DFT results

At the DFT (PBEsol) level, AlBN$_{2}$ in Pmn2$_{1}$, No. 31 (under 16 GPa) shows an atomic volume of 7.6 Å3/atom.
At the PET-OMat-S (machine-learned potential) level, HgMoO$_{4}$ in C2/c, No. 15 (ε_[100] = +1.6%, uniaxial) shows an atomic volume of 14.7 Å3/atom. In the lab, unstrained HgMoO4 (C2/c) shows a volume of 13.58 Å³/atom (diffraction).